Simulation summary

When ZnGaPS [R3m] is calculated with DD-RSH-CAM, the theoretical band gap is 3.09 eV.

We ran DFT-r2SCAN on CoGe (cobalt monogermanide) [Pnma] ((010) in-plane biaxial strain of -3%) and found that its theoretical band gap is 0.00 eV. Experiment gives unstrained CoGe (P213) a band gap of 0 eV (metallic, no gap).

We ran DFT-HSE06 on LaCuAlSi₂ [I4mm] and found that its theoretical band gap is 0.00 eV.

When MnAu₇ [I4/mmm] is calculated with PBEsol+DMFT, the theoretical band gap is 0.00 eV.